First-principles data

When Cs2RbMg3H9 (space group #166) is calculated with HSEsol, the calculated smallest direct gap is 4.474 eV.
We ran SCAN on SrAl2HfO6 (space group #146) and found that its calculated smallest direct gap is 5.166 eV.
We ran PBEsol on Ga2PAs (space group #156) and found that its calculated smallest direct gap is 0.818 eV. Experimentally, GaP0.5As0.5 (alloy, F-43m) has a smallest direct gap of 2.04 eV (polycrystal, 1e+17 carriers per cm³, 300 K, electroreflectance).
We ran optPBE-vdW on Hf2Zr2Se4STe3 (space group #6) and found that its average volume per atom is 28.5 A^3/atom.
We ran PBEsol on TaW2 (space group #65) and found that its intrinsic resistivity at 300 K is 3.9 uOhm cm.
We ran PET-OMat-S (machine-learned potential) on rutile GeO2 (space group P42/mnm) and found that its average volume per atom is 9.8 A^3/atom. When it is measured, the volume is 9.26 Å³/atom (diffraction).
We ran r2SCAN+SOC on LaCo2B2 (space group #139) (at 12 GPa) and found that its density of electronic states g(E) within roughly 0.2 eV on either side of the Fermi level is 0.388 states/eV per atom.
We ran HSE06 on BaPtZn (space group #194) (uniaxial strain ε = +1% along [11-20]) and found that its average volume per atom is 26.5 A^3/atom.